DFT results

In the lab, K3NbO8 (I-42m) shows a = 6.803 Å (powder X-ray diffraction). r²SCAN gives K₃NbO₈ (I4̄2m) an a-axis lattice constant of 6.815 Å and a lattice parameter c of 7.752 Å.

PBE predicts that YPd₃N₂I₂ (Cc) has an a-axis lattice constant of 11.10 Å, a b-axis length of 11.54 Å and a lattice parameter c of 5.922 Å.